Formula; Space group; System; experiment; Method; Remark; Volume [Å³ per atom]
La2HfZrO7; Cm; -; -; r2SCAN meta-GGA; -; 18.1
ordered Sn0.25Si0.75; R3m; -1.6% (0001) biaxial strain; -; SevenNet-l3i5 (machine-learned potential); -; 23.4
B4N3As; P3m1; -1.2% (0001) biaxial strain; -; r2SCAN meta-GGA; -; 7.4
Cs3Au2I; Immm; ε_[001] = -2%, uniaxial; -; r2SCAN meta-GGA; -; 51.7
BaSrCdB2O6; Cm; -; -; SCAN+rVV10; -; 12.9
Cu2Sb-type MnAlGe; P4/nmm; -; volume 15.15 Å³/atom (diffraction); HSEsol; doubtful; 15.9
LiH2N; Cm; -; LiH2N (I-4): volume 8.13 Å³/atom (diffraction); r2SCAN meta-GGA; -; 7.6
In2Ga2AlAs5; R3m; -; -; DFT (PBEsol); -; 24.9
beta-SrGeP2O8; -; ε_[010] = -1%, uniaxial; unstrained SrGeP2O8 (C2/c): volume 12.17 Å³/atom (293 K, diffraction); r2SCAN meta-GGA; -; 12.2
ordered K0.5Rb0.5AlS2; Pm; -; -; DFT-LDA; -; 28.0
Cs2HfBr5I; I4mm; -; -; DFT (PBEsol); -; 36.4
TiTa3Si2; Fmm2; -; -; HSE06 hybrid DFT; -; 15.8
ordered Cd0.125Zn0.875Se0.25Te0.75; Pmm2; -0.8% (010) biaxial strain; -; DFT (PBEsol); -; 26.9
K2SeI4; I4/mmm; -; -; r2SCAN-L; -; 43.0
SnPbSi2O8; Cmmm; -; -; optB88-vdW; -; 10.6
Hf2TiFe6Sn3; Immm; -; -; HISS; -; 13.9
ordered SrNiRuSi1.5Ge0.5; C2; -1.5% (001) biaxial strain; -; DFT (PBEsol); -; 16.7
ordered Cd0.75Hg0.25Se; I-42m; -; -; DFT (PBEsol); -; 28.3
KSeO2H; P21/m; -; -; DFT-LDA; -; 15.0
Na2CaHfTe4; P2/m; at 8 GPa; -; PET-MAD-S 1.6 (machine-learned potential); -; 25.5
Cs2SnTeO6; R3; -; -; DFT (PBEsol); -; 19.2
V3Cr; Fm-3m; -; -; r2SCAN meta-GGA; -; 12.7
Au2CdSiTe4; I-42m; -; -; vdW-DF-C09; -; 30.6
YHBr2; P63/mmc; -; -; r2SCAN+rVV10; -; 22.1
BaNi3Cu2; P6/mmm; -; -; DFT (PBEsol); -; 14.9
TiAuIn; F-43m; -; -; DFT (PBEsol); -; 20.4
ordered Sn0.5Ge0.5S0.25Te0.5Se0.25; Pm; -; -; DFT-LDA; -; 25.4
Mg2LuZn4; I4/mmm; -; -; PET-OMAD-S (machine-learned potential); -; 17.4
FeCr2S4; C2/m; at 12 GPa; FeCr2S4 (Fd-3m) at ambient pressure: volume 17.85 Å³/atom (diffraction); r2SCAN+rVV10; -; 12.4
YAlO3; R-3c; +1.2% (0001) biaxial strain; unstrained YAlO3 (P63/mmc): volume 12.34 Å³/atom (diffraction); HSE06 hybrid DFT; -; 10.2
MoCoRh5Al; Pmmm; -; -; HSEsol; -; 12.9
AuAgSn; Imm2; -; -; HISS+SOC; -; 21.1